{"formula": "MoWS4", "case": "ultrathin sheet, same cell size and shape as WMoSe4", "xc": "HSE06", "electron affinity (EA) [eV]": 4.55}
{"formula": "Co", "sg": "Fm-3m", "case": "AFM, alternating (111) planes", "xc": "WC", "density of states N(E) averaged over approximately EF ± 0.4 eV [states/eV per atom]": 2.105, "maximum atom-resolved spin moment [μB]": 0.001, "lab value": "Co (cubic close-packed (fcc), nanocrystalline, Fm-3m): ordered moment 1.8 μB (film, 21.6 nm, for Co, 300 K, SQUID magnetometry)"}
{"formula": "CdHgSe2", "sg": "P3m1", "xc": "PET-OMat-S (machine-learned potential)", "elastic stiffness constant C44 [GPa]": 12.95, "Hill-averaged Poisson ratio": 0.343, "polycrystalline longitudinal elastic wave velocity vl [km/s]": 3.102, "polycrystalline transverse sound velocity [km/s]": 1.517, "Debye temperature ΘD from the average sound velocity [K]": 162.6}
{"formula": "zinc-blende NbN", "xc": "r2SCAN", "atomic volume [A^3/atom]": 13.4, "lab value": "NbN (Fm-3m): volume 10.52 Å³/atom (diffraction)"}
{"formula": "ScLuO3", "sg": "R3m", "xc": "PBE", "theoretical band gap [eV]": 2.94}
{"formula": "anti-CdCl2-type Cs2O", "sg": "R-3m", "case": "-2.4% biaxial strain in the (0001) plane", "xc": "MS2", "atomic volume [A^3/atom]": 34.2, "lab value": "unstrained Cs2O (R-3m): volume 33.10 Å³/atom (diffraction)"}
{"formula": "Al3Ga3PAs5", "sg": "P3m1", "xc": "GFN1-xTB (tight binding)", "frequency of the lowest Γ-point optical mode (negative values denote imaginary frequencies) [cm-1]": 32.31}
{"formula": "InScAl2N4", "sg": "P3m1", "case": "+1% biaxial strain in the (10-10) plane", "xc": "rVV10", "average electron effective mass [m_e]": 0.26}
{"formula": "Pb3S2Se", "sg": "P-3m1", "xc": "PBEsol0", "theoretical band gap [eV]": 1.26}
{"formula": "δ-WN", "sg": "P-6m2", "case": "-1.5% biaxial strain in the (0001) plane", "xc": "LDA", "atomic volume [A^3/atom]": 9.8, "lab value": "unstrained WN (P-6m2): volume 10.23 Å³/atom (diffraction)"}
{"formula": "Ga2In3AsSb4", "sg": "R3m", "case": "-0.8% isotropic strain within the (0001) plane", "xc": "MACE-MPA-0 (machine-learned potential)", "atomic volume [A^3/atom]": 32.1}
{"formula": "AlBN2", "sg": "Cm", "xc": "rev-vdW-DF2", "E_f [eV per atom]": -1.08}
{"formula": "BiZrBaNaO6", "sg": "P4/nmm", "xc": "PBE", "energy per atom referenced to the F-43m atomic arrangement [meV atom⁻¹]": -3.794}
{"formula": "ZnMg3O4", "sg": "C2/c", "xc": "MACE-MPA-0 (machine-learned potential)", "atomic volume [A^3/atom]": 9.8}
{"formula": "FeMnAs", "sg": "P-62m", "xc": "PBE", "net magnetization [μ_B/atom]": 1.49}
{"formula": "1T-SnSe2", "sg": "P-3m1", "case": "+1.5% shear strain between [1-100] and [11-20]", "xc": "PBE+D3", "frequency of the lowest Γ-point optical mode (negative values denote imaginary frequencies) [cm-1]": 118.8}
{"formula": "α-quartz SiO2", "sg": "P3221", "case": "uniaxial [0001] strain of +2%", "xc": "PBE", "static k value": 4.6, "lab value": "unstrained SiO2 (quartz, P3121): static permittivity 4.5 (approximate)"}
{"formula": "Ti3Hf2CN4", "sg": "R3m", "xc": "PBE", "density of states N(E) averaged over approximately EF ± 0.2 eV [states/eV per atom]": 0.373}
{"formula": "TiZrPb2O6", "sg": "Pmm2", "case": "+1.2% isotropic strain within the (010) plane", "xc": "r2SCAN+rVV10", "remark": "doubtful", "average electron effective mass [m_e]": 0.53}
{"formula": "Zn2SeTe", "sg": "Pmc21", "xc": "HSE06", "remark": "doubtful: it includes the strain energy of another functional's geometry", "energy per atom referenced to the P3m1 atomic arrangement [meV atom⁻¹]": -12.55}
{"formula": "NiPtCo", "sg": "Imm2", "xc": "LDA", "density of states N(E) averaged over approximately EF ± 0.2 eV [states/eV per atom]": 1.028, "⟨vF⟩ [10⁵ m/s]": 3.036, "degree of spin polarisation around EF [%]": -61.81, "maximum atom-resolved spin moment [μB]": 1.793}
{"formula": "Al3Ga2ScN6", "sg": "Cm", "xc": "HSE06+D3(BJ)-ATM", "theoretical band gap [eV]": 4.33}
{"formula": "NbTaAg2O6", "sg": "R3", "xc": "r2SCAN", "harmonic average of the effective mass of holes over crystal directions [m_e]": 1.832}
{"formula": "Ru3MoV2Si3", "sg": "Amm2", "xc": "r2SCAN+rVV10", "density of states N(E) averaged over approximately EF ± 0.2 eV [states/eV per atom]": 0.913}
{"formula": "EuSrTi2O6", "sg": "P4/mmm", "xc": "PBEsol", "cell length a [Å]": 3.887, "unit-cell parameter c [Å]": 7.773, "volumetric mass density [g/cm3]": 6.097, "mean nearest-neighbour distance [Å]": 2.100}
{"formula": "HfFeNO", "sg": "R3m", "xc": "rSCAN", "theoretical band gap [eV]": 0.00}
{"formula": "NiFe3", "sg": "Pm-3m", "case": "same cell size and shape as Fe3Pt", "xc": "PBEsol", "mean nearest-neighbour distance [Å]": 2.599, "mean distance d_avg of the 12 nearest atoms from the Ni site [Å]": 2.599}
{"formula": "h-BN", "sg": "P63/mmc", "case": "uniaxial [1-100] strain of -0.8%", "xc": "rVV10", "cell length a [Å]": 2.505, "unit-cell parameter c [Å]": 6.652, "volumetric mass density [g/cm3]": 2.269, "mean nearest-neighbour distance [Å]": 1.446, "shortest B–X distance (X in the first shell) [Å]": 1.446, "longest B–neighbour distance in the first coordination sphere [Å]": 1.452, "lab value": "unstrained BN (P63/mmc): a = 2.504, c = 6.66 Å; unstrained BN (hexagonal, P63/mmc): density 2.25 g/cm³ (theoretical)"}
{"formula": "YSi2NbO8", "sg": "I-4m2", "case": "same cell size and shape as ScSi2NbO8", "xc": "PBE", "mean nearest-neighbour distance [Å]": 1.700, "mean distance d_avg of the 8 nearest atoms from the Y site [Å]": 2.250}
{"formula": "TaInK4Cl12", "sg": "R-3m", "case": "+1.5% isotropic strain within the (0001) plane", "xc": "PBEsol", "theoretical lowest direct bandgap [eV]": 1.740}
{"formula": "Pb2LaNaO6", "sg": "P4/mmm", "xc": "r2SCAN", "atomic volume [A^3/atom]": 14.9}
{"formula": "Sn2Sc", "sg": "Fd-3m", "xc": "LAK", "remark": "doubtful: it includes the strain energy of another functional's geometry", "E_f [eV per atom]": 0.26}